## C₄N₅S₃ (#2), at 2 GPa
r²SCAN+D3(BJ)-ATM results
density of states within about 0.4 eV of the Fermi level: 0.163 states/eV per atom

## ordered NiGe₀.₅Si₀.₅ (#26)
LAK results
remark: doubtful: it includes the strain energy of another functional's geometry
formation energy: -0.2 eV/atom

## CdZr₃O (cadmium zirconium oxide) (#63)
PET-MAD-S 1.6 (machine-learned potential) results
shear modulus (Hill average): 57.10 GPa
Young's modulus (Hill average): 147.9 GPa
Poisson's ratio (Hill average): 0.295
longitudinal speed of sound in a polycrystal: 5.178 km/s
transverse speed of sound in a polycrystal: 2.791 km/s
elastic Debye temperature: 352.6 K

## Mo2C (Pbcn), +1% biaxial strain in the (100) plane
DFT (PBEsol) results
volume: 12 Å³/atom

## UPd2Si2 (I4/mmm), +2.4% biaxial strain in the (001) plane
DFT (PBEsol) results
lattice constant a: 4.096 Å
lattice constant c: 9.995 Å
density: 10.04 g/cm³
mean distance to the nearest neighbour: 2.522 Å
shortest distance from Si to its first shell of neighbours: 2.294 Å
longest distance from Si to its first shell of neighbours: 2.454 Å
lab value: unstrained UPd2Si2 (I4/mmm): a = 4.23, c = 9.873 Å (diffraction)

## Ca₂SbPO₆ (#63)
r2SCAN meta-GGA results
formation energy: -2.8 eV/atom

## β-tridymite SiO2 (P63/mmc), +1.2% shear strain between [1-100] and [0001]
r2SCAN meta-GGA results
mean electron effective mass: 0.60 m_e
lab value: SiO2 (amorphous): electron mass 0.5 m_e (film, tunnelling effective mass, thermally grown thin oxide, Fowler-Nordheim tunnelling)

## V₅Pd intermetallic (#12)
r2SCAN meta-GGA results
lattice constant a: 9.424 Å
lattice constant b: 3.042 Å
lattice constant c: 5.936 Å
density: 7.438 g/cm³
mean distance to the nearest neighbour: 2.555 Å
β of the conventional cell: 108.7 °

## Pt₆Al₈Si (platinum aluminum silicide) (#148)
r2SCAN meta-GGA results
formation energy: -1.0 eV/atom

## CaCrO4 (Imma)
r2SCAN meta-GGA results
density: 3.100 g/cm³
mean distance to the nearest neighbour: 1.771 Å
lattice constant a: 5.677 Å
lattice constant b: 7.641 Å
lattice constant c: 7.710 Å
mean distance from the Ca site to its 12 nearest neighbours: 2.871 Å
lab value: CaCrO4 (chromatite, I41/amd): density 3.142 g/cm³ (X-ray density from cell)

## Mo₃VS₈ (molybdenum vanadium sulfide) (#187), -1.5% biaxial strain in the (0001) plane
DFT (PBEsol) results
density of states within about 0.4 eV of the Fermi level: 0.202 states/eV per atom
spin polarisation near the Fermi level: -5.97 %
largest spin moment on one atom: 0.452 μB

## PdSi₂ (palladium silicide) (#139)
RPA@r²SCAN results
energy relative to the C2/m structure: 247.6 meV/atom

## Na₂CaGe (sodium calcium germanide) (#225)
DFT (PBEsol) results
remark: without LO-TO splitting
highest zone-center phonon frequency: 198 cm-1

## VIrRhCo intermetallic (#47)
v2-sregTM results
computed band gap: 0.0 eV

## CaGa₂Te₄ (calcium gallium telluride) (#66)
HSE06@PBE results
computed smallest direct gap: 1.170 eV

## TiSeS (#115)
r2SCAN meta-GGA results
formation energy: -1.4 eV/atom